DFT results

| crystal | symmetry | system | method | remark | result | observed |
|---|---|---|---|---|---|---|
| L12 Pd3Au | - | (110) biaxial strain, ε = -1% | PW91 | - | density of states within about 0.2 eV of the Fermi level 1.309 states/eV per atom | - |
| RuNiPt2 | P4/mmm | - | PBEsol | - | lowest optical phonon at the zone centre (negative if imaginary) 114.5 cm⁻¹ | - |
| orthorhombic GeSiO3 | Amm2, orthorhombic | - | PBE | doubtful | hole mass (harmonic mean over directions) 1.377 m_e | - |
| HfZrO4 | R-3m | - | PBEsol | - | electron effective mass 0.83 m_e | - |
| tetragonal Ga3P2Sb | I-4m2, tetragonal | (110) biaxial strain, ε = -3% | PBEsol | - | computed smallest direct gap 0.300 eV | Ga3P2Sb (alloy, F-43m): band gap 1.65 eV (film) |
| tetragonal Cu2CdPbSe4 | P4mm, tetragonal | - | rev-vdW-DF2 | - | volume 24.1 Å³/atom | - |
| monoclinic PtNi3GeSi3 | Pm, monoclinic | - | PET-OMat-S (machine-learned potential) | - | lowest optical phonon at the zone centre (negative if imaginary) 95.65 cm⁻¹ | - |
| cubic CaMoO3 | - | - | PET-MAD-S 1.6 (machine-learned potential) | - | longitudinal speed of sound in a polycrystal 7.314 km/s; transverse speed of sound in a polycrystal 3.447 km/s; elastic Debye temperature 503.0 K | - |
| orthorhombic SnWO5 | Pmn2_1, orthorhombic | under 6 GPa | r2SCAN | - | computed smallest direct gap 1.436 eV | - |
| tetragonal Cr3NaN | P-4m2, tetragonal | - | r2SCAN | - | volume 14.3 Å³/atom | - |
| rock-salt RbBr | Fm-3m | +1% biaxial strain in the (001) plane | PBE | - | electron effective mass 0.38 m_e | - |
| Ca3MnO4 | C2/m | +1% biaxial strain in the (010) plane | r2SCAN | - | largest spin moment on one atom 4.520 μB | - |
| cubic Na3SbS4 | I-43m, cubic | - | r2SCAN | - | computed band gap 2.42 eV | - |
| monoclinic GeSi3 | P2/m, monoclinic | uniaxial strain ∥ [100]: +1% | PBE | - | lattice constant a 6.509 Å; lattice constant b 3.903 Å; lattice constant c 6.742 Å; density 3.042 g/cm³; mean distance to the nearest neighbour 2.381 Å; shortest distance from Si to its first shell of neighbours 2.346 Å | - |
| monoclinic Pd3HgCd3Sn | Pm, monoclinic | (100) biaxial strain, ε = +1% | PBE | - | longest distance from Pd to its first shell of neighbours 3.440 Å; strain normal to the (100) plane -0.789 % | - |
| half-Heusler GdPtSb | - | - | r2SCAN | - | lowest optical phonon at the zone centre (negative if imaginary) 115.6 cm⁻¹ | - |
| ideal β-cristobalite GeO2 | - | - | PBEsol | - | lowest optical phonon at the zone centre (negative if imaginary) -151.5 cm⁻¹; mean electronic relative permittivity 2.379 | GeO2 (P42/mnm): electronic permittivity 4.1 (in the basal plane) |
| trigonal BaSr2O3 | P-3m1, trigonal | uniaxial strain ∥ [0001]: -2% | RPBE | - | energy relative to the unstrained cell 2.897 meV/atom; uniaxial stress, positive in tension -2.354 GPa | - |
| rhombohedral MoRe3S4Te4 | R3m, rhombohedral | - | SevenNet-l3i5 (machine-learned potential) | - | shear modulus (Hill average) 15.26 GPa; Young's modulus (Hill average) 41.38 GPa; elastic constant C11 72.72 GPa; elastic constant C12 38.62 GPa; elastic constant C13 36.83 GPa; elastic constant C33 62.72 GPa | - |
| PtPdSi | F-43m | on the lattice of PtCoSi | PBEsol | - | mean distance to the nearest neighbour 2.360 Å; mean distance from the Pd site to its 4 nearest neighbours 2.360 Å | - |
| tetragonal CaZnO2 | P-4m2, tetragonal | - | MACE-MPA-0+D3(BJ) (machine-learned potential) | - | lowest optical phonon at the zone centre (negative if imaginary) 171.7 cm⁻¹ | - |
| orthorhombic GeSiO4 | Pmn2_1, orthorhombic | - | PBEsol | - | electron effective mass 0.38 m_e | - |
| cubic AlPt | Pm-3m, cubic | fixed NiPt cell | PBE | - | density of states within about 0.2 eV of the Fermi level 0.320 states/eV per atom | - |
| HfO2 | I41/amd | on the lattice of TiO2 | PBE0 | - | computed smallest direct gap 7.144 eV | unstrained HfO2 (phase not stated): smallest direct gap 5.9 eV |